Simulation summary

crystal, space group, functional, result, observed
RbOsO3F3, R3, HSE06, calculated band gap 4.22 eV, -
Y3GaO6, Cmc21, r2SCAN, magnetic moment 0.00 μB per atom, -
tetragonal TbRh2Ge2, I4/mmm, r2SCAN, formation energy -0.97 eV per atom, -
rhombohedral Ta4C2PCl, R-3m, r2SCAN+rVV10, formation energy -0.89 eV per atom, -
PaOs, Cmcm, r2SCAN, shear modulus 29 GPa; Young's modulus 82 GPa, -
tetragonal K2NpO4, I4/mmm, r2SCAN, volume 17.4 Å³ per atom, -
trigonal Ca2FeO4, P31m, r2SCAN+U, largest atomic moment 3.29 μB; magnetisation 0.00 T; lead of parallel spins over the best other order -6 meV per magnetic atom, -
tetragonal Ag2CaSiS4, I-42m, r2SCAN+rVV10, formation energy -0.95 eV per atom, -
rhombohedral Tl3La2Cl15, R32, r2SCAN+rVV10, density 2.19 g/cm³; energy above competing phases 140 meV/atom; cohesive energy 3.33 eV/atom, -
tetragonal Cu2GaAlS4, I-4, HSE06, volume 18.8 Å³ per atom, -
rhombohedral ThTi2H6, R3, r2SCAN, magnetic moment 0.00 μB per atom, -
Ge2SeS3, C2, r2SCANh, volume 25.1 Å³ per atom, -
Ba2BiFeO6, R-3m, r2SCAN+U, largest atomic moment 3.84 μB; magnetisation 0.00 T; lead of parallel spins over the best other order -78 meV per magnetic atom, -
monoclinic FeNbO4, P2/c, r2SCAN+U, shear modulus 78 GPa; Young's modulus 206 GPa, -
monoclinic Tl2SnS3, P2_1/m, r2SCAN, magnetic moment 0.00 μB per atom, -
γ-Ca2SiO4, -, r2SCAN, volume 13.7 Å³ per atom, volume 13.81 Å³/atom (diffraction)